[r2SCAN+rVV10] tetragonal Cr2AcLaO6 in P4_2/mnm: max. atomic moment = 2.30 μB, saturation magnetisation μ_0M_s = 0.00 T, E(lowest non-FM order) − E(FM) = -121 meV per magnetic atom
[r²SCAN] hexagonal FeSe in P63/mmc: max. atomic moment = 3.29 μB, saturation magnetisation μ_0M_s = 0.00 T, magnitude of the spin polarization at the Fermi level = 0.0 %, E(lowest non-FM order) − E(FM) = -179 meV per magnetic atom
[r2SCAN+U] orthorhombic FeOCl in Pca2_1: max. atomic moment = 3.74 μB, saturation magnetisation μ_0M_s = 0.00 T, E(lowest non-FM order) − E(FM) = -191.9 meV per magnetic atom
[r2SCAN+rVV10] trigonal RuCdBr6 in P312: max. atomic moment = 1.32 μB, saturation magnetisation μ_0M_s = 0.00 T, E(lowest non-FM order) − E(FM) = -7.9 meV per magnetic atom
[r²SCAN] rhombohedral FeCa4O5 in R-3m (remark: the magnetic order is undecided): max. atomic moment = 3.52 μB, saturation magnetisation μ_0M_s = 0.36 T, E(lowest non-FM order) − E(FM) = 0.0 meV per magnetic atom
[r2SCAN+U] triclinic Cr2O11S2 in P-1: max. atomic moment = 0.78 μB, saturation magnetisation μ_0M_s = 0.00 T, E(lowest non-FM order) − E(FM) = -60 meV per magnetic atom
[r2SCAN+U] tetragonal NiKCs2F6 in I4/mmm: max. atomic moment = 0.91 μB, saturation magnetisation μ_0M_s = 0.07 T
[r2SCAN+U] brownmillerite GaCoSr2O5 in Pnma: max. atomic moment = 2.84 μB, saturation magnetisation μ_0M_s = 0.00 T
[r2SCAN+U] triclinic MnCuF4 in P-1: max. atomic moment = 4.16 μB, saturation magnetisation μ_0M_s = 0.64 T, E(lowest non-FM order) − E(FM) = -58 meV per magnetic atom
[r2SCAN+rVV10] tetragonal ReK2Br6 in I4/m: max. atomic moment = 1.97 μB, saturation magnetisation μ_0M_s = 0.00 T, E(lowest non-FM order) − E(FM) = -14 meV per magnetic atom
[r2SCAN+U] MnWI5 in Cmme: max. atomic moment = 4.51 μB, saturation magnetisation μ_0M_s = 0.00 T, E(lowest non-FM order) − E(FM) = -93 meV per magnetic atom
[r2SCAN+U] Ni2SiO4 in Cmmm: max. atomic moment = 1.66 μB, saturation magnetisation μ_0M_s = 0.00 T, E(lowest non-FM order) − E(FM) = -89 meV per magnetic atom; vs expt.: Ni2SiO4 (Pnma): ordered moment 2.03 μB (for Ni, 2 K, neutron powder diffraction)